First-principles data

At the mBJ level, ordered Ta₀.₅Nb₀.₅P [Pc] (+2% biaxial strain in the (001) plane) shows a calculated E_gap of 0.0 eV.
According to r²SCAN+rVV10, CeLaOs4 [F-43m] (remark: doubtful) has a DOS near E_F (about ±0.2 eV) of 0.713 states/eV per atom.
According to GGA-PBEsol, Sc₂InGaN₄ [P2₁/m] (-2.4% biaxial strain in the (001) plane, other dimensions held) has a mean nearest-neighbour (NN) spacing of 2.158 Å, a distance from indium to the closest atom in its first coordination shell of 2.243 Å and a maximum distance from In to its first-shell neighbors of 2.282 Å.
At the rigid-ion Morse (force field) level, Ba₂SnTiO₆ [P4/mmm] (+4.5% biaxial strain in the (001) plane) shows a strain energy of 38.48 meV/atom and a mean in-plane stress σ_∥ (positive = tensile) of 9.447 GPa.
At the GGA-PBEsol level, NaMgHBr₂ [Pmmm] shows an average volume per atom of 21 Å³/atom.
At the GGA-PBEsol level, K2PbCuCl6 [Fm-3m] (at 1.5 GPa) (remark: doubtful) shows a DOS near E_F (about ±0.2 eV) of 0.151 states/eV per atom.
According to PET-OMAD-S (machine-learned potential), SnSi₃C₂Ge₂ [Pm] (at 10 GPa) has an average volume per atom of 14 Å³/atom.
At the MACE-MPA-0 (machine-learned potential) level, Ta₃Nb₃Ru₂C₄ [P3̄m1] (+1% uniaxial strain along [1-100]) shows a strain energy of 1.242 meV/atom and a uniaxial stress (+ tensile, − compressive) of 3.035 GPa.
According to PET-MAD-S 1.6 (machine-learned potential), GaBP₂ [P3m1] has an average volume per atom of 16 Å³/atom.
Experimentally, Cs2LiLaCl6 (elpasolite, Fm-3m) has a density of 3.3 g/cm³ (single crystal, Ce-doped). At the GGA-PBE level, Cs2LiLaCl6 [P4/mmm] (P4/mmm order with 67% unlike pairs) shows a D_calc of 3.178 g cm⁻³ and a mean nearest-neighbour (NN) spacing of 2.921 Å.
According to r²SCAN, B20 RuSi (-1.5% biaxial strain in the (001) plane) has an average volume per atom of 13 Å³/atom.
According to vdW-DF, ordered Mg₀.₇₅Cd₀.₂₅F₂ [Cmmm] has a calculated E_gap of 5.3 eV.
According to PET-MAD-S 1.6 (machine-learned potential), Hf₂Mo₂C₃ [R3m] (+2% biaxial strain in the (11-20) plane) has an average volume per atom of 13 Å³/atom.
According to r²SCAN, La2TiVO6 [P4/mmm] has a DOS near E_F (about ±0.2 eV) of 0.445 states/eV per atom, a degree of spin polarisation around E_F of 28.82 % and a maximum spin magnetic moment on a single atom of 1.896 μ_B.
Experimentally, HfO2 (P21/c) has a Debye temperature of 484 K (polycrystal, from elastic constants, from sonic-resonance elastic moduli). At the GGA-PBE level, HfO2 [Pca21] shows a Debye temperature Θ_D from the average sound velocity of 480.9 K.
According to LAK, Al2PN [P-4m2] has a formation energy of -0.8 eV atom⁻¹.
Experiment gives GeNi2O4 (spinel, Fd-3m) an ordered moment of 2.2 μB (for Ni, neutron diffraction). According to r²SCAN, GeNi₂O₄ [I4̄2m] has a maximum spin magnetic moment on a single atom of 1.627 μ_B.
In experiments on MgGd2Ge2 (P4/mbm), the volume is 22.77 Å³/atom (diffraction). At the SevenNet-0 (machine-learned potential) level, MgGd₂Ge₂ [P4/mbm] shows an average volume per atom of 23 Å³/atom.
At the CHGNet 0.3.0 (machine-learned potential) level, Al₆P₅As [P3m1] (+2% biaxial strain in the (0001) plane) shows a strain energy of 4.341 meV/atom and a mean in-plane stress σ_∥ (positive = tensile) of 1.580 GPa.
According to GGA-PBEsol, Ni₂In₃ [P3̄m1] (at 16 GPa) has a DOS near E_F (about ±0.2 eV) of 0.296 states/eV per atom.
In the lab, GeS (Pnma) shows a volume of 20.48 Å³/atom (diffraction). At the r²SCAN level, rock-salt GeS [Fm-3m] shows an average volume per atom of 19 Å³/atom.
At the LDA level, In₃Al₃N₄As₂ [P3m1] shows a DOS near E_F (about ±0.4 eV) of 0.071 states/eV per atom.
According to LDA, MoOS [F4̄3m] (+1.8% shear strain between [001] and [110]) has a magnetization M of 0.7 μ_B/atom.
At the GGA-PBEsol level, ordered Si₀.₂₅Ge₀.₇₅O₂ [Immm] (at 3 GPa) shows a harmonic average of the effective mass of holes over crystal directions of 1.230 m₀.
In experiments on CaCd2Sb2 (P-3m1), the volume is 28.44 Å³/atom (diffraction). According to r²SCAN, CaCd₂Sb₂ [P3̄m1] has an average volume per atom of 29 Å³/atom.
When CdIn2S4 (Fd-3m) is measured, the electron mass is 0.17 m_e (Faraday effect). According to GGA-PBEsol, CdIn2S4 [Fd-3m] has an effective mass of electrons of 0.11 m₀.
According to MACE-MPA-0 (machine-learned potential), Mo₂Cr₂CN₃ [P6̄m2] (P-6m2 order with 20% unlike pairs) has a formation energy of -0.3 eV atom⁻¹.
According to GGA-PBEsol, Mn₃PtCo₂Sb₃ [P3m1] has a magnetization M of 1.1 μ_B/atom.
According to GGA-PBEsol, BeCd2HgS4 [Pm] (remark: doubtful: it includes the strain energy of another functional's geometry) has a formation energy of -0.6 eV atom⁻¹.
According to PET-OMat-S (machine-learned potential), In5GaN6 [P3m1] has a formation energy of 0.0 eV atom⁻¹.
At the r²SCAN level, ScBN₂ [P3m1] (remark: doubtful) shows an effective mass of electrons of 0.82 m₀.
When LaAl2Ge2 (P-3m1) is measured, the volume is 22.43 Å³/atom (diffraction). At the PET-MAD-S 1.6 (machine-learned potential) level, LaAl₂Ge₂ [P3̄m1] shows an average volume per atom of 22 Å³/atom.